At the HSE06 hybrid DFT level, L21 InAg2Y shows an atomic volume of 21.2 Å³/atom. When it is measured, the volume is 20.66 Å³/atom (diffraction).
According to SevenNet-l3i5 (machine-learned potential), Nb6C2ON3 [Cm] (+1.2% biaxial strain in the (001) plane) has an atomic volume of 12.0 Å³/atom.
At the HSE06 hybrid DFT level, ordered Ga0.2Al0.8As0.2Sb0.8 [R3m] (-3% biaxial strain in the (0001) plane) shows an atomic volume of 26.8 Å³/atom.
According to r2SCAN meta-GGA, 10H-ZnS [P63mc] (+0.75% biaxial strain in the (11-20) plane) has an atomic volume of 19.7 Å³/atom. Experimentally, unstrained ZnS (10-layer polytype, P63mc) has a volume of 19.76 Å³/atom (diffraction).
At the r2SCAN+D3(BJ) level, GaIn5AsPSb4 [Cm] shows an atomic volume of 30.8 Å³/atom.
At the MACE-MPA-0 (machine-learned potential) level, InAl6Sb3As4 [C2/m] (at 2 GPa) shows an atomic volume of 20.8 Å³/atom.
According to HSE06 hybrid DFT, InAlZnZr [Pmmm] has an atomic volume of 18.4 Å³/atom.
According to r2SCAN+SOC, CuCo3NbTa [R3m] (+3% biaxial strain in the (0001) plane) has an atomic volume of 13.1 Å³/atom.
According to PET-OMat-S (machine-learned potential), ordered Hf2In0.5Al0.5 [P-6m2] has an atomic volume of 20.9 Å³/atom.
According to DFT-LDA, BiSbOS2 [P4/nmm] (-3% biaxial strain in the (001) plane) has an atomic volume of 19.4 Å³/atom.
According to DFT (PBEsol), Ag5Pd [R32] has an atomic volume of 16.3 Å³/atom.
According to r2SCAN+SOC, Nb2Ta2CN [P3m1] has an atomic volume of 13.7 Å³/atom.